HSE06 predicts that Na2ZnO2 (P21/c) has a theoretical Eg^dir of 3.12 eV and a theoretical band gap in the presence of spin-orbit coupling of 3.12 eV.
HSE06 gives Tl3Sr2NpSe6 (C2/m) a theoretical Eg^dir of 0.90 eV.
HSE06 predicts that Cu2CdGeSe4 (copper cadmium germanium selenide) (Pc, No. 7) has a theoretical Eg^dir of 0.91 eV, a theoretical band gap in the presence of spin-orbit coupling of 0.84 eV and a theoretical direct band gap with SOC of 0.84 eV. In the lab, Cu2CdGeSe4 (I-42m) shows a band gap of 1.14 eV (powder, external quantum efficiency edge).
r2SCAN+rVV10 gives C8H7BrO (Cc, No. 9) a theoretical Eg^dir of 3.41 eV.
HSE06 gives Cl6Cs3Tl (P2_1/c, No. 14) a theoretical Eg^dir of 4.06 eV, a theoretical band gap in the presence of spin-orbit coupling of 3.89 eV and a theoretical direct band gap with SOC of 4.07 eV.
HSE06 predicts that C34H22S4 (C2/m) has a theoretical Eg^dir of 1.25 eV and a theoretical band gap in the presence of spin-orbit coupling of 1.25 eV.
HSE06 predicts that I6InPbTi (P1, No. 1) has a theoretical Eg^dir of 1.96 eV and a theoretical band gap in the presence of spin-orbit coupling of 1.89 eV.
HSE06 predicts that Br12MoNa6 (R-3, No. 148) has a theoretical Eg^dir of 1.38 eV, a theoretical band gap in the presence of spin-orbit coupling of 1.16 eV and a theoretical direct band gap with SOC of 1.19 eV.
HSE06 predicts that Ag6MgMo10O33 (P1, No. 1) has a theoretical Eg^dir of 1.51 eV.
HSE06 gives C12H10Cl2N2O6 (P-1, No. 2) a theoretical Eg^dir of 3.90 eV and a theoretical band gap in the presence of spin-orbit coupling of 3.90 eV.
HSE06 gives Sm(IO3)3·2H2O (P-1, No. 2) (remark: 4f levels left out) a theoretical Eg^dir of 5.12 eV, a theoretical band gap in the presence of spin-orbit coupling of 5.08 eV and a theoretical direct band gap with SOC of 5.08 eV.
HSE06 gives C13H11BrF3NO4 (P-1, No. 2) a theoretical Eg^dir of 4.31 eV and a theoretical band gap in the presence of spin-orbit coupling of 4.30 eV.
r2SCAN predicts that Na2Np2O7 (sodium dineptunate) (P2_1/c, No. 14) has a theoretical Eg^dir of 1.12 eV and a theoretical band gap in the presence of spin-orbit coupling of 0.71 eV.
HSE06 gives Ca3GaN3 (P2_1/c, No. 14) a theoretical Eg^dir of 3.37 eV and a theoretical band gap in the presence of spin-orbit coupling of 3.36 eV.
HSE06 predicts that Ba3FeO5 (Fmmm) has a theoretical Eg^dir of 0.94 eV.
r2SCAN+U predicts that Co2F7Fr3 (I4/mmm, No. 139) has a theoretical Eg^dir of 3.94 eV and a theoretical band gap in the presence of spin-orbit coupling of 3.91 eV.
HSE06 gives H2Se2TeTh2 (R-3m, No. 166) a theoretical Eg^dir of 3.19 eV, a theoretical band gap in the presence of spin-orbit coupling of 2.96 eV and a theoretical direct band gap with SOC of 3.07 eV.
r2SCAN+rVV10 predicts that K2PuSbTe4 (P2/m, No. 10) has a theoretical Eg^dir of 0.86 eV and a theoretical band gap in the presence of spin-orbit coupling of 0.48 eV.
HSE06 predicts that GeNa2P4Zn3 (Cm, No. 8) has a theoretical Eg^dir of 0.20 eV, a theoretical band gap in the presence of spin-orbit coupling of 0.20 eV and a theoretical direct band gap with SOC of 0.20 eV.
HSE06 gives MgS3Zr (P2_1/m, No. 11) a theoretical Eg^dir of 1.89 eV and a theoretical band gap in the presence of spin-orbit coupling of 1.88 eV.
HSE06 predicts that manganite (manganese(III) oxide hydroxide) has a theoretical Eg^dir of 3.25 eV.
HSE06 predicts that FeNi2O6Sb (R3, No. 146) has a theoretical Eg^dir of 3.35 eV and a theoretical band gap in the presence of spin-orbit coupling of 3.31 eV.
HSE06 gives C18H18N4O4 (P-1) a theoretical Eg^dir of 3.43 eV and a theoretical band gap in the presence of spin-orbit coupling of 3.40 eV.
HSE06 predicts that CaCl6Na4 (Cmcm, No. 63) has a theoretical Eg^dir of 6.41 eV and a theoretical band gap in the presence of spin-orbit coupling of 6.39 eV.
r2SCAN gives Rb4Ge3B6O17 (Cc) a theoretical Eg^dir of 4.75 eV.
HSE06 gives C36H34O2 (P-1, No. 2) a theoretical Eg^dir of 2.48 eV and a theoretical band gap in the presence of spin-orbit coupling of 2.40 eV.
HSE06 predicts that NaEuMo2O8 (sodium europium double molybdate) (I-4, No. 82) has a theoretical Eg^dir of 3.05 eV.
HSE06 predicts that Rb3AuBr6 (Immm) has a theoretical Eg^dir of 1.64 eV, a theoretical band gap in the presence of spin-orbit coupling of 1.53 eV and a theoretical direct band gap with SOC of 1.60 eV.
HSE06 predicts that Br8Hg3Mn (R-3m, No. 166) has a theoretical Eg^dir of 2.58 eV and a theoretical band gap in the presence of spin-orbit coupling of 2.55 eV.
HSE06 predicts that NbSSe (P6_3mc, No. 186) has a theoretical Eg^dir of 0.64 eV.
HSE06 predicts that GeI4RbTl (I4mm, No. 107) has a theoretical Eg^dir of 1.17 eV, a theoretical band gap in the presence of spin-orbit coupling of 1.04 eV and a theoretical direct band gap with SOC of 1.04 eV.
HSE06 predicts that Ac2O7Pb2 (Fd-3m, No. 227) has a theoretical Eg^dir of 1.77 eV, a theoretical band gap in the presence of spin-orbit coupling of 1.73 eV and a theoretical direct band gap with SOC of 1.73 eV.